Compound  Symmetry  Case  Method  Remark  Highest optical phonon frequency at Γ [cm^-1]  measured
TaS2  -  sheet, +1.5% biaxial strain in its plane  DFT-PBE  without LO-TO splitting  381  -
Ni2CaSe4  Fd-3m  -  MACE-MPA-0 (machine-learned potential)  without LO-TO splitting  233  -
gallium(II) sulfide (GaS)  -  nanosheet, uniaxial ΔL/L_0 = +1.5% along the in-plane direction orthogonal to a shortest lattice vector  DFT-PBE  without LO-TO splitting  354  -
tetragonal rutile stannic oxide  -  -  SevenNet-0 (machine-learned potential)  without LO-TO splitting  699  highest zone-centre phonon = 781 cm⁻¹ (Raman)
ordered Ba0.5Sr0.5F2  P4/mmm  -  DFT-PBE  without LO-TO splitting  325  -
BaCaSb4  Pm  -  PET-OMAD-S (machine-learned potential)  without LO-TO splitting  187  -
bct silicon  I4/mmm  -  GFN1-xTB (tight binding)  without LO-TO splitting  467  Si (diamond, Fd-3m): highest zone-centre phonon = 521 cm⁻¹ (Raman scattering)
cubic LaAlO3  Pm-3m  +2% uniaxial strain along [110]  PET-OMAD-S (machine-learned potential)  without LO-TO splitting  668  -
Co2Mn  P-3m1  at a pressure of 7.5 GPa  PW91  without LO-TO splitting  315  -
TiCaO2S  P3m1  -  MACE-MPA-0 (machine-learned potential)  without LO-TO splitting  574  -
ZnSnCd2O4  Amm2  -  PBE+D3(BJ)  without LO-TO splitting  447  -
ordered Cd0.25Hg0.75Se0.5Te0.5  Pm  -  Stillinger-Weber (force field)  without LO-TO splitting  230  -
TlTcO4  I41/a  -  SevenNet-0 (machine-learned potential)  without LO-TO splitting  871  -
HgKSb  P63/mmc  -  DFT (r2SCAN)  without LO-TO splitting  127  -
copper(I) hydride (CuH)  P63mc  under biaxial strain of +2% in the (10-10) plane, other dimensions fixed  DFT-PBE  without LO-TO splitting  1111  -
lithium indium oxide (LiInO2)  R-3m  uniaxial strain ε = +0.75% along [0001]  DFT-PBEsol  without LO-TO splitting  483  -
4H-germanium  -  +0.75% (0001) biaxial strain  Tersoff (force field)  without LO-TO splitting  328  unstrained Ge (Fd-3m): highest zone-centre phonon = 301 cm⁻¹ (Raman spectroscopy)
VTa2Si6  C222  -  PET-OMAD-S (machine-learned potential)  without LO-TO splitting  422  -
CdSiSb2  P3m1  -  DFT (LDA)  without LO-TO splitting  342  -
ordered MgS0.4Se0.6  I-4m2  -  PET-OMat-S (machine-learned potential)  without LO-TO splitting  371  -
ordered Ge1.5Si1.5N4  P-6  -1.2% (0001) biaxial strain  DFT-PBEsol  without LO-TO splitting  1002  -
Sn2PdAu  P3m1  -  PET-OMat-S (machine-learned potential)  without LO-TO splitting  191  -
V2SiN2S2  P-6m2  -1.6% biaxial strain in the (0001) plane  DFT-PBE  without LO-TO splitting  956  -
PtZrSe4  P2/c  +1% (100) biaxial strain  PET-MAD-S 1.6+D3(BJ) (machine-learned potential)  without LO-TO splitting  242  -